Co2Si(P2O7)2 (C2/c): calculated and measured properties

Volume. Calculations give 11.94 Å³/atom with r²SCAN+U. In the lab it is 11.89 Å³/atom (293 K, diffraction).